Computed values

N12 run on AlGa5Ba5 in P-6m2, hexagonal finished: atomic volume = 29.6 Å³ per atom
DFT (PBEsol) run on Co4Rh3Ni in P4mm, tetragonal finished: atomic volume = 11.7 Å³ per atom
SevenNet-0 (machine-learned potential) run on In5C3As in P63mc, hexagonal finished: atomic volume = 19.1 Å³ per atom
DFT (r2SCAN) run on Sn2CdNa6 in C2/m, monoclinic, (100)-plane biaxial strain: -3% finished: atomic volume = 27.6 Å³ per atom
SevenNet-0 (machine-learned potential) run on Co6TiTaSc4 in I4/mmm, tetragonal finished: atomic volume = 14.8 Å³ per atom
DFT (r2SCAN) run on SnTe2 in Pa-3, cubic finished: atomic volume = 36.6 Å³ per atom
rMS-RPBEl run on Sc2Pd3Ag in P4mm finished: atomic volume = 17.4 Å³ per atom
PET-OMat-S (machine-learned potential) run on Rb2AgBiBr6 in Fm-3m, -1% uniaxial strain along [111] finished: atomic volume = 37.1 Å³ per atom
DFT (PBEsol) run on CoIrRu4 in P3m1, trigonal, uniaxial [11-20] strain of -0.8% finished: atomic volume = 13.0 Å³ per atom
DFT (PBEsol) run on AgAuGeO2 in C2/c finished: atomic volume = 15.4 Å³ per atom
Stillinger-Weber (force field) run on hexagonal CdTe finished: atomic volume = 34.4 Å³ per atom [expt.: CdTe (F-43m): volume 34.01 Å³/atom (diffraction)]
DFT (r2SCAN) run on ordered Ta0.25Nb0.75P in P21/m, monoclinic, P = 3 GPa finished: atomic volume = 16.2 Å³ per atom
DFT (PBEsol) run on Ba2Mg4GaSn3 in P-4m2, +0.5% uniaxial strain along [001] finished: atomic volume = 27.6 Å³ per atom
MACE-MPA-0 (machine-learned potential) run on ordered Hf0.75Ti0.25TaSi in Amm2, orthorhombic, (001)-plane biaxial strain: -1% finished: atomic volume = 16.8 Å³ per atom
rVV10 run on C11H6ClO3P in P-1, at 3 GPa finished: atomic volume = 9.7 Å³ per atom [expt.: C11H6ClO3P (P-1) at ambient pressure: volume 11.48 Å³/atom (143 K, diffraction)]
rev-vdW-DF2 run on W2NbS2Se4 in P3m1, trigonal finished: atomic volume = 20.6 Å³ per atom
rigid-ion Morse (force field) run on SrSnO3 in Imma finished: atomic volume = 13.4 Å³ per atom [expt.: SrSnO3 (Pnma): volume 13.13 Å³/atom (diffraction)]
OFR2 run on Ni2MoMnTi4 in P4/mmm, tetragonal finished: atomic volume = 13.7 Å³ per atom
DFT (r2SCAN) run on Cu3K2RbAs2 in R-3m, rhombohedral finished: atomic volume = 25.0 Å³ per atom
rVV10 run on BiSbTe3 in R3m, rhombohedral finished: atomic volume = 35.1 Å³ per atom
PET-MAD-S 1.6 (machine-learned potential) run on IrRuLaAsP in C222, orthorhombic finished: atomic volume = 18.8 Å³ per atom
r2SCAN+rVV10 run on ordered SrZr0.5Ti0.5O3 in Fm-3m, cubic finished: atomic volume = 13.0 Å³ per atom
hybrid DFT (HSE06) run on B2SbAs in Cm, monoclinic, uniaxial [100] strain of +1% finished: atomic volume = 15.8 Å³ per atom
DFT (r2SCAN) run on ordered CaAl1.5Ga0.5B2O7 in R3, rhombohedral finished: atomic volume = 13.3 Å³ per atom
r2SCAN+rVV10 run on CoSe2 in C2/m, monoclinic finished: atomic volume = 16.9 Å³ per atom [expt.: CoSe2 (Pa-3): volume 16.76 Å³/atom (diffraction)]
hybrid DFT (HSE06) run on Ni3ZnO7 in R-3, +2% biaxial strain in the (0001) plane finished: atomic volume = 10.3 Å³ per atom
DFT (r2SCAN) run on InMg2SbO6 in R3, rhombohedral, uniaxial [0001] strain of +2% finished: atomic volume = 11.3 Å³ per atom
DFT (PBEsol) run on Zn8Pt in I4/mmm, tetragonal finished: atomic volume = 13.8 Å³ per atom
DFT (r2SCAN) run on FePt2Si in Fmmm, orthorhombic finished: atomic volume = 13.9 Å³ per atom
MACE-MPA-0+D3(BJ) (machine-learned potential) run on ordered AlAs0.75Sb0.25 in I-42m, tetragonal finished: atomic volume = 24.0 Å³ per atom
DFT (PBEsol) run on double perovskite TaLa2NaO6, (001)-plane biaxial strain: -0.5% finished: atomic volume = 13.7 Å³ per atom
r2SCAN+rVV10 run on Ni5Ti in Cmmm, orthorhombic, (001)-plane biaxial strain: -0.75% finished: atomic volume = 10.9 Å³ per atom